## trigonal NSc3 [P-3m1]
DFT-r2SCAN results
cell volume per atom: 18 Å³/atom

## monoclinic LiP [P21/c]
DFT-r2SCAN results
cell volume per atom: 16 Å³/atom
measured: volume = 15.58 Å³/atom (diffraction)

## trigonal CTh [P-3m1]
DFT-PBEsol results
D_calc: 11.06 g/cc
formation energy with respect to competing phases: 53 meV per atom
N(E_F): 0.67 per eV per atom
measured: CTh (NaCl type, Fm-3m): density = 10.67 g/cm³ (x-ray)

## orthorhombic MnO6SnV [Pbcn]
r2SCAN+U+rVV10 results
D_calc: 5.78 g/cc
formation energy with respect to competing phases: 41 meV per atom

## tetragonal Au2BaGe(211) surface [I-42d]
r2SCAN+rVV10 results
remark: perhaps lowered by a distortion
specific surface energy: 0.4 J m-2

## rhombohedral B2CS2Si [R3m]
the RPA on formation and cohesion (on r2SCAN's orbitals) results
RPA-calculated E_form: -0.45 eV/atom
atomisation energy per atom within the random phase approximation (RPA): 5.16 eV/atom

## Mn5(HAsO4)2(AsO4)2·4H2O [C2/c], (11-1) surface
r2SCAN+U results
valence band maximum below the vacuum level: 5.7 eV

## tetragonal Fe2LaSi2(105) surface [I4/mmm], no spin
DFT-PBEsol results
vacuum work function: 3.4 eV

## Tl2TeO6 [Pbcn]
r2SCAN+rVV10 results
bulk modulus: 145 GPa

## triclinic AuGaO4Zr [P-1]
DFT-r2SCAN results
E_f: -2.3 eV/atom

## PbCrO4 [Pnma]
r2SCAN+rVV10 results
cell volume per atom: 14 Å³/atom
measured: volume = 14.40 Å³/atom (diffraction)

## CaMnBeAs2 [P3m1]
DFT-r2SCAN results
shear modulus: 39 GPa
elastic modulus: 98 GPa

## CuGe2N3 [Cmc21]
DFT-r2SCAN results
D_calc: 5.70 g/cc
cohesion energy: 4.36 eV/atom

## monoclinic BiF2O3Ru [C2/c]
DFT-r2SCAN results
max. AM spin splitting: 0.69 eV
average altermagnetic spin splitting: 0.168 eV
altermagnetic (AM) stabilisation energy ΔE = min(E_non-AM) − min(E_AM): 15.1 meV per magnetic atom

## tetragonal Co6Cu11Ni4Pd3 [I4/mmm], double counting: fixed, bands: pbesol, kelvin: 600
PBEsol+DMFT at 600 K with a fixed double counting, paramagnetic results
gap in the paramagnetic DMFT spectral function: 0.0 eV
m*/m_DFT from DMFT: 2.30
DMFT Sommerfeld coefficient C_el/T per formula unit: 169.6 mJ/(mol K²)
largest long-lived local moment along one axis in paramagnetic DMFT: 1.00 μ_B
highest DMFT-calculated instantaneous local moment along the quantization axis: 1.67 μ_B

## Pb5O4 [Pbcm]
r2SCAN+rVV10 results
computed VBM–CBM gap: 0.0 eV

## triclinic NbO5Sb [P-1], no spin
r2SCAN+rVV10 results
E_f: -2.2 eV/atom

## orthorhombic B4WZr [Cmmm]
DFT-r2SCAN results
D_calc: 8.88 g/cc
cohesion energy: 6.96 eV/atom
N(E_F): 0.231 per eV per atom

## cubic FeGaMnV [F-43m]
DFT-r2SCAN results
D_calc: 7.22 g/cc
formation energy with respect to competing phases: 48 meV per atom
cohesion energy: 4.05 eV/atom
N(E_F): 0.77 per eV per atom

## Pd2HfO5 [Pm]
DFT-r2SCAN results
D_calc: 8.26 g/cc
formation energy with respect to competing phases: 61 meV per atom
cohesion energy: 5.28 eV/atom
N(E_F): 0.11 per eV per atom

## monoclinic BLuMnO5 [P21/c]
r2SCAN+U results
D_calc: 6.40 g/cc

## triclinic Pt2Se6SnV [P1]
r2SCAN+rVV10 results
E_f: -0.6 eV/atom

## Zn3VO5 [Pmn21]
r2SCAN+U results
computed VBM–CBM gap: 0.4 eV

## ZnNbN [P3m1]
DFT-r2SCAN results
cell volume per atom: 13 Å³/atom